Computed values

[r2SCAN, of the electrons alone, at long wavelengths] KBePO4 [Pna21]: n_max − n_min = 0.006, index of refraction (n) = 1.555
[r2SCAN, of the electrons alone, at long wavelengths] Hg2Sn3S8 [R-3m, no. 166]: n_max − n_min = 0.468, index of refraction (n) = 2.793
[r2SCAN, of the electrons alone, at long wavelengths] Mg(BF4)F [C2/c]: n_max − n_min = 0.008, index of refraction (n) = 1.354
[r2SCAN, of the electrons alone, at long wavelengths] Ba2HfTe2Se2 [Pnma, no. 62]: n_max − n_min = 0.138, index of refraction (n) = 2.430
[r2SCAN, of the electrons alone, at long wavelengths] Sn6SiF16 [C2/c, no. 15]: n_max − n_min = 0.062, index of refraction (n) = 1.765
[r2SCAN, of the electrons alone, at long wavelengths] NaC2O2 [P21/c]: n_max − n_min = 0.231, index of refraction (n) = 1.648
[r2SCAN, of the electrons alone] Pb2OS [P21/m]: n_max − n_min = 0.360, index of refraction (n) = 2.948
[r2SCAN, of the electrons alone, at long wavelengths] lead fluoride [Fm-3m, no. 225]: n_max − n_min = 0.000, index of refraction (n) = 1.787 [observed: refractive index = 1.7611 (at 632.8 nm, 293 K, prism refractometer)]
[r2SCAN, of the electrons alone, at long wavelengths] KB2PO6 [Cc, no. 9]: n_max − n_min = 0.055, index of refraction (n) = 1.485
[r2SCAN, of the electrons alone, at long wavelengths] LaBiO2Se [Cmcm, no. 63]: n_max − n_min = 0.130, index of refraction (n) = 2.686
[r2SCAN, of the electrons alone, at long wavelengths] NaBaP [P4/nmm, no. 129]: n_max − n_min = 0.144, index of refraction (n) = 2.776
[r2SCAN, of the electrons alone, at long wavelengths] Ag2MgI4 [I-42m, no. 121]: n_max − n_min = 0.006, index of refraction (n) = 2.020
[HSE06, of the electrons alone, at long wavelengths] mercury tungstate [C2/c, no. 15]: n_max − n_min = 0.231, index of refraction (n) = 2.038
[r2SCAN, of the electrons alone, at long wavelengths] titanium nitride fluoride [Pmmn, no. 59]: n_max − n_min = 1.563, index of refraction (n) = 2.781
[r2SCAN, of the electrons alone] Pb3Te2I2 [R-3m, no. 166]: n_max − n_min = 0.712, index of refraction (n) = 3.339
[r2SCAN, of the electrons alone, at long wavelengths] Cs2HfS3 [Cmcm, no. 63]: n_max − n_min = 0.272, index of refraction (n) = 2.010
[r2SCAN, of the electrons alone, at long wavelengths] RbBiCl2F2 [Cmcm, no. 63]: n_max − n_min = 0.338, index of refraction (n) = 1.800
[HSE06, of the electrons alone, at long wavelengths] CsNbWO6 [Imma, no. 74]: n_max − n_min = 0.013, index of refraction (n) = 2.179
[r2SCAN, of the electrons alone, at long wavelengths] Cs2HfI6 [Fm-3m]: n_max − n_min = 0.000, index of refraction (n) = 2.009
[r2SCAN, of the electrons alone, at long wavelengths] Cu3VO4 [I-42m]: n_max − n_min = 0.079, index of refraction (n) = 3.193
[r2SCAN, of the electrons alone, at long wavelengths] AgBi2S3Cl [P21/m, no. 11]: n_max − n_min = 0.541, index of refraction (n) = 3.265
[r2SCAN, of the electrons alone, at long wavelengths] RbTlBr4 [I41/a]: n_max − n_min = 0.014
[r2SCAN, of the electrons alone, at long wavelengths] KPt2Se3 [R-3m, no. 166]: n_max − n_min = 1.186, index of refraction (n) = 3.020
[r2SCAN, of the electrons alone] NaPb2SbTe4 [C2/m, no. 12]: n_max − n_min = 1.084, index of refraction (n) = 4.690
[r2SCAN, of the electrons alone, at long wavelengths] MgCuSb [F-43m]: n_max − n_min = 0.000, index of refraction (n) = 3.740
[r2SCAN, of the electrons alone, at long wavelengths] thallium magnesium chloride [P63/mmc, no. 194]: n_max − n_min = 0.018, index of refraction (n) = 1.868
[r2SCAN, of the electrons alone] PbI2 [Pnma]: n_max − n_min = 0.238, index of refraction (n) = 2.618 [observed: PbI2 (P-3m1): refractive index = 2.7]
[r2SCAN, of the electrons alone, at long wavelengths] half-Heusler LiMgAs: n_max − n_min = 0.000, index of refraction (n) = 2.607
[r2SCAN, of the electrons alone, at long wavelengths] potassium lutetium tetrafluoride [Cmcm, no. 63]: n_max − n_min = 0.001, index of refraction (n) = 1.396
[r2SCAN, of the electrons alone] KF3 [R-3m, no. 166]: n_max − n_min = 0.656, index of refraction (n) = 1.601
[r2SCAN, of the electrons alone, at long wavelengths] TlPb2BiTe4 [C2/m, no. 12]: n_max − n_min = 0.302, index of refraction (n) = 4.859
[r2SCAN, of the electrons alone] Ba3BiN [P63/mmc]: n_max − n_min = 0.104, index of refraction (n) = 3.120